According to evGW@r²SCAN, Se substituting for S (3-fold site) in AgAuS2 [P21/c] (12.5% Se) (remark: doubtful: the k-points may have missed a band edge, or a crossing of bands) has a calculated width of the largest electronic gap close to E_F of 1.417 eV and a calculated energy of the lowest unoccupied state relative to the highest occupied state of 1.417 eV.

At the HSE06 hybrid DFT level, Ga substituting for Sn (next to 5 S and 1 Te) in Sn4S6SeTe [Cm] (1 in 8) shows a calculated width of the largest electronic gap close to E_F of 0.662 eV and a calculated energy of the lowest unoccupied state relative to the highest occupied state of 0.000 eV.

At the HSE06 hybrid DFT level, Sc-site Er (ErSc) in scandium orthoaluminate perovskite [Pnma] (1 in 8) (remark: doubtful) shows a calculated width of the largest electronic gap close to E_F of 6.566 eV.

At the HSE06 hybrid DFT level, chalcopyrite CdGeP2 [I-42d] shows a calculated width of the largest electronic gap close to E_F of 1.673 eV and a calculated energy of the lowest unoccupied state relative to the highest occupied state of 1.673 eV. In the lab, it shows a band gap of 1.8 eV (0 K).

At the HSE06 hybrid DFT level, Rb2AgAuH6 [I4/mmm] shows a calculated width of the largest electronic gap close to E_F of 3.119 eV and a calculated energy of the lowest unoccupied state relative to the highest occupied state of 3.119 eV.

At the r2SCAN meta-GGA level, artroeite (H2PbAlO2F3) shows a calculated width of the largest electronic gap close to E_F of 5.049 eV and a calculated energy of the lowest unoccupied state relative to the highest occupied state of 5.049 eV.

According to RS-DDH, Sn-site Ge (GeSn) (site 1 of 2) in ordered Sn0.375Si0.625 [I-42m] (1 in 15) has a calculated width of the largest electronic gap close to E_F of 0.894 eV and a calculated energy of the lowest unoccupied state relative to the highest occupied state of 0.894 eV.

At the BLYP level, Au substituting for Ag in RbLiAg2Br4 [I222] (1 in 8) shows a calculated width of the largest electronic gap close to E_F of 1.781 eV and a calculated energy of the lowest unoccupied state relative to the highest occupied state of 1.781 eV.

At the r²SCAN+D3(BJ) level, neutral H in an interstitial position (H_i) in KAcCl4 [P4/mmm] (24-atom cell) shows a calculated width of the largest electronic gap close to E_F of 3.464 eV and a calculated energy of the lowest unoccupied state relative to the highest occupied state of 3.464 eV.

According to HSE06 hybrid DFT, a neutral P vacancy (VP) (4-fold site) in RbZn4P3 [R-3m] (32-atom cell) has a calculated width of the largest electronic gap close to E_F of 0.245 eV and a calculated energy of the lowest unoccupied state relative to the highest occupied state of 0.000 eV.

At the HSE06 hybrid DFT level, CsC2O2 [C2/m] (remark: doubtful: it relaxed to a cell whose proportions differ from the given one's by over 8%) shows a calculated width of the largest electronic gap close to E_F of 4.283 eV and a calculated energy of the lowest unoccupied state relative to the highest occupied state of 4.283 eV.

According to r2SCAN meta-GGA, neutral Cl on the S site (ClS) in Gd2SCl4 [C2/c] (28-atom cell) has a calculated width of the largest electronic gap close to E_F of 3.414 eV and a calculated energy of the lowest unoccupied state relative to the highest occupied state of 0.000 eV.

According to optPBE-vdW, neutral S on the Te site (STe) (site 1 of 2) in ordered CdS0.5Te0.5 [Cm] (32-atom cell) has a calculated width of the largest electronic gap close to E_F of 0.376 eV and a calculated energy of the lowest unoccupied state relative to the highest occupied state of 0.376 eV.

At the DD-RSH-CAM level, O-site N (NO) in LiH2OCl [Pmma] (1 in 8) (remark: doubtful) shows a calculated width of the largest electronic gap close to E_F of 6.714 eV.

At the HSE06 hybrid DFT level, Au-site Hg (HgAu) in FrAuSe [Cmcm] (25% Hg) (remark: doubtful) shows a calculated width of the largest electronic gap close to E_F of 0.979 eV.

According to HSE06 hybrid DFT, Sn-site Ta (TaSn) in distrontium stannate [P42/ncm] (1 in 4) has a calculated width of the largest electronic gap close to E_F of 4.197 eV and a calculated energy of the lowest unoccupied state relative to the highest occupied state of 0.000 eV. In the lab, undoped Sr2SnO4 (Cmce) shows an optical gap of 4.6 eV (roughly, at an unstated temperature, by optical absorption).